{"formula": "AgCaCrF6", "sg": "P-31c", "xc": "r2SCAN+U", "density ρ [g/cm3]": 4.13, "signed distance to the hull of all other phases (positive above) [meV per atom]": 39}
{"formula": "Ba1 Br2 Cl1 Cs1", "sg": "Pnma", "case": "spin polarization neglected", "xc": "PBE", "ΔEf [eV atom⁻¹]": -2.17}
{"formula": "CdTiO3", "sg": "Pna21", "lab value": "CdTiO3 (Pnma): band gap 2.8 eV (powder, diffuse reflectance)", "xc": "r2SCAN", "calculated smallest valence-to-conduction band separation at the same k-point [eV]": 2.86}
{"formula": "TlPt2Se3", "sg": "R-3m", "xc": "r2SCAN+rVV10", "net magnetic moment μ [μB per atom]": 0.00}